Computed values

formula & system & functional & volume [Å³ per atom] & measured \\
\hline
tetragonal BaO$_{2}$ & uniaxially strained by +0.75% along [001] & r²SCAN+D3(BJ)-ATM & 16.5 & unstrained BaO2 (I4/mmm): volume = 16.52 Å³/atom (diffraction) \\